First-principles data

compound & symmetry & experimental value & functional & index of refraction (n) & linear birefringence \\
\hline
NaSi & P-43n & - & r2SCAN, of the electrons alone, at long wavelengths & 2.814 & 0.000 \\
Rb2LiMoCl6 & R3 & - & PBEsol+U, of the electrons alone, at long wavelengths & 1.737 & 0.049 \\
C-type AlP3O9 & Cc & AlP3O9 (I-43d): refractive index = 1.545 (powder, at 589 nm, grain immersion) & r2SCAN, of the electrons alone, at long wavelengths & 1.601 & 0.013 \\
TlLu2CuS4 & Cmcm & - & r2SCAN, of the electrons alone, at long wavelengths & 2.690 & 0.075 \\
Cs2NaMoF6 & Fm-3m & - & PBE+U, of the electrons alone & 1.536 & 0.000 \\
GaBr3 & I222 & - & r2SCAN, of the electrons alone & 1.802 & 0.055 \\
Sb4H3Cl9 & Pm & - & r2SCAN, of the electrons alone, at long wavelengths & 1.815 & 0.367 \\
Cs2MgFe(CN)6 & Fm-3m & - & r2SCAN, of the electrons alone & 1.696 & 0.000 \\